Computed values

1. orthorhombic Ca2NiPtGa (Imm2, No. 44), pressurized to 6 GPa: MS-PBEl cell volume per atom 19.1 Å^3/atom
2. PtAu5 (C2/m), at 4 GPa: EAM (force field) cell volume per atom 17.2 Å^3/atom
3. hexagonal ordered Hf0.75Zr0.25C (P-6m2, No. 187): DFT (r2SCAN) cell volume per atom 12.6 Å^3/atom
4. monoclinic Sc4TiVPt6 (C2/m, No. 12): DFT (r2SCAN) cell volume per atom 16.9 Å^3/atom
5. tetragonal ordered In0.5Ga0.5As (I-42d, No. 122): DFT-PBEsol cell volume per atom 25.3 Å^3/atom
6. hexagonal ZrHf2B6 (P6/mmm, No. 191): DFT-PBEsol cell volume per atom 9.9 Å^3/atom
7. Au10ZnAg (C2/m): DFT (r2SCAN) cell volume per atom 17.2 Å^3/atom
8. monoclinic Y2Zn3Al (Cm, No. 8): SG4 cell volume per atom 19.6 Å^3/atom
9. cubic Cu2Si (Fm-3m, No. 225): revTPSS cell volume per atom 13.5 Å^3/atom
10. W3Mo2C5 (P-6m2): r2SCAN-L cell volume per atom 10.5 Å^3/atom
11. rhombohedral Zr3Te2Se (R32, No. 155): vdW-DF-C09 cell volume per atom 22.6 Å^3/atom
12. rhombohedral HgPb3STe3 (R3m, No. 160): DFT-PBEsol cell volume per atom 39.2 Å^3/atom
13. tetragonal LaPdGeP (P4/nmm, No. 129): DFT-PBEsol cell volume per atom 20.7 Å^3/atom
14. β-TiCu3, -1.5% [100] uniaxial strain: DFT (LDA) cell volume per atom 12.0 Å^3/atom
15. rhombohedral ScTaC2 (R-3m, No. 166): HSE12 cell volume per atom 11.6 Å^3/atom
16. monoclinic TiSi3O8 (C2/m, No. 12): DFT (LDA) cell volume per atom 8.3 Å^3/atom
17. C40 chromium disilicide (P6_222, No. 180), under biaxial strain of -0.5% in the (0001) plane: DFT-PBEsol cell volume per atom 11.5 Å^3/atom; vs observed: unstrained CrSi2 (P6422): volume 12.02 Å³/atom (diffraction)
18. monoclinic InGaAlAs3 (Cc, No. 9): DFT (r2SCAN) cell volume per atom 24.5 Å^3/atom
19. hexagonal Pd5Zn (P-62m, No. 189): DFT-PBEsol cell volume per atom 14.4 Å^3/atom
20. tetragonal Sc2Te (I4/mmm, No. 139), under biaxial strain of -1.5% in the (001) plane: hybrid DFT (HSE06) cell volume per atom 22.0 Å^3/atom
21. cubic LiMoOsAl (F-43m, No. 216), under biaxial strain of -1.2% in the (001) plane: DFT-PBEsol cell volume per atom 13.5 Å^3/atom
22. rhombohedral CdLuAsS (R3m, No. 160): sX-LDA cell volume per atom 28.0 Å^3/atom
23. cubic Na2TaBiO6 (Fm-3m, No. 225): DFT-PBEsol cell volume per atom 13.1 Å^3/atom
24. tetragonal InAsO4 (indium arsenate) (I4_1/amd, No. 141): hybrid DFT (HSE06) cell volume per atom 12.1 Å^3/atom
25. MoCr2Al (Fm-3m): MS2 (remark: doubtful) cell volume per atom 13.5 Å^3/atom
26. rhombohedral lithium niobate (R3c, No. 161), under biaxial strain of +2% in the (0001) plane: PET-OMat-S (machine-learned potential) cell volume per atom 11.4 Å^3/atom; vs observed: unstrained LiNbO3 (R3c): volume 10.62 Å³/atom (diffraction)
27. GaAlPAs (R3m), -3% uniaxial strain along [0001]: hybrid DFT (HSE06) cell volume per atom 21.2 Å^3/atom
28. tetragonal V7Cr (P-4m2, No. 115): HISS cell volume per atom 12.9 Å^3/atom
29. Mg4NbS3O2 (Cm): DFT-PBEsol cell volume per atom 14.4 Å^3/atom
30. MgPb3S4 (P3m1): hybrid DFT (HSE06) cell volume per atom 31.4 Å^3/atom
31. tetragonal Hf2MnRh (P4/mmm, No. 123), -0.8% [110] uniaxial strain: DFT-PBEsol cell volume per atom 15.9 Å^3/atom
32. orthorhombic CoMnB (Fmmm, No. 69): SevenNet-0 (machine-learned potential) cell volume per atom 8.9 Å^3/atom